First-principles data

| crystal | space group | system | functional | remark | result | experimental value |
|---|---|---|---|---|---|---|
| La5YO9 | P3m1 | - | GGA-PBE | - | lattice parameter a 3.898 Å; c 18.39 Å; mass density 6.362 g/cm^3; average nearest-neighbour interatomic distance 2.402 Å | - |
| Ca3CS | Pm-3m | - | GGA-PBEsol | - | lowest zone-centre optic mode frequency (negative when imaginary) -105.8 1/cm | - |
| Sc2H3P3O9 | P63/m | +2.4% biaxial strain parallel to (0001) | GGA-PBE | - | lattice strain perpendicular to the (0001) planes -0.468 % | - |
| NbN | I41md | - | r²SCAN | - | mass density 8.166 g/cm^3; average nearest-neighbour interatomic distance 2.219 Å; lattice parameter a 2.905 Å; c 10.31 Å; mean bond length between the N site and its 6 nearest neighbours 2.234 Å | NbN (phase not stated): density 8 g/cm³ |
| ordered InP0.5Sb0.5 | P3m1 | P3m1 ordered phase, 25% dissimilar pairs | PET-OMat-S (machine-learned potential) | - | volume 31.4 A^3/atom | - |
| Ti2CSi | Pmmn | - | r²SCAN | - | mass density 4.255 g/cm^3; average nearest-neighbour interatomic distance 2.190 Å; lattice parameter a 3.003 Å; lattice constant b 4.845 Å; c 7.287 Å; mean bond length between the Ti site and its 2 nearest neighbours 2.088 Å | - |
| EuSrSiS4 | P21/m | - | PBE+U | - | E_f -1.85 eV per atom | - |
| rutile GeO2 | P42/mnm | at 4.5 GPa | GW (G₀W₀@PBE) | - | calculated minimum direct band gap 3.328 eV | GeO2 (rutile, P42/mnm) at ambient pressure: band gap 4.6 eV (single crystal, spectroscopic ellipsometry) |
| Ti3Ir3GeSi2 | P-6 | - | SevenNet-0 (machine-learned potential) | - | lowest zone-centre optic mode frequency (negative when imaginary) 58.29 1/cm | - |
| PbGePAs | R3m | external pressure of 2 GPa | PBE+D3 | - | volume 27.9 A^3/atom | - |
| ordered Sn0.25Ge0.75 | P-4m2 | Pmm2 configuration | GGA-PBE | - | calculated band-gap energy 0.00 eV | - |
| rutile SnO2 | - | +2% uniaxial strain parallel to [001] | HSE06@PBE | - | calculated minimum direct band gap 2.581 eV | unstrained SnO2 (rutile, P42/mnm): band gap 3.7 eV |
| CdZn2O3 | Cm | +3% uniaxial strain along [100] | GGA-PBEsol | doubtful: the gap is so narrow that the bands may be crossed or inverted | calculated minimum direct band gap 0.124 eV | - |
| ordered Mg0.25Cd0.5Zn0.25Te | Cm | - | MACE-MPA-0+D3(BJ) (machine-learned potential) | - | lowest zone-centre optic mode frequency (negative when imaginary) 24.95 1/cm | - |
| NbWSi4 | C2/m | +0.75% biaxial strain in the (100) plane | GGA-PBE | - | volume 14.4 A^3/atom | - |
| bcc In | - | - | GGA-PBEsol | - | average DOS within approximately ±0.2 eV of the Fermi level 0.473 states/eV per atom | - |